Simulation summary

LiCdInSe3 (lithium cadmium indium selenide) (Cm, No. 8), (010) facet | r²SCAN+rVV10 | surface energy: 0.51 J m⁻²
MgCdSeS (Pna21, No. 33) | a hybrid's calculation of manganese's light (HSE06 ΔSCF on r²SCAN+U's structure, scaled to measurement) | emission energy Eem of Mn²⁺: 2.189 eV
Er2AlTe (erbium aluminum telluride) (Cmcm, No. 63) | r2SCAN | density: 7.74 g/cc | E_compound − E_competing phases: -22 meV atom⁻¹ | DOS at EF: 0.59 per eV per atom
RbYO2 (rubidium yttrium oxide) (R-3m, No. 166), (10-11) facet | r2SCAN | surface energy: 0.80 J m⁻²
Li-Mg-Ag compound LiMg2Ag2 (I4/mmm, No. 139) | r2SCAN | bulk elastic modulus: 52 GPa
MgHgSn2As4 (magnesium mercury tin arsenide) (I-4, No. 82) | HSE06 | theoretical minimum direct band gap: 0.46 eV
BaSr4O5 (barium strontium oxide) (R-3m, No. 166) | r²SCAN+rVV10 | shear elastic modulus: 55 GPa | E: 138 GPa
CaZnTeS (R3m, No. 160) | r²SCAN+rVV10 | average volume per atom: 29.8 Å3/atom
HfMn2Ga5 (I4/mmm) | r2SCAN | density: 8.66 g/cc | E_compound − E_competing phases: 7 meV atom⁻¹ | cohesive energy (E_coh): 3.69 eV atom⁻¹ | DOS at EF: 0.32 per eV per atom
Th3Si2S (Immm) | r2SCAN | average volume per atom: 26.4 Å3/atom
Hf4Al3C6 (P63/mmc) | r2SCAN | average volume per atom: 12.0 Å3/atom
TiTa4N5 (titanium tantalum nitride) (I4/m, No. 87) | r2SCAN | bulk elastic modulus: 334 GPa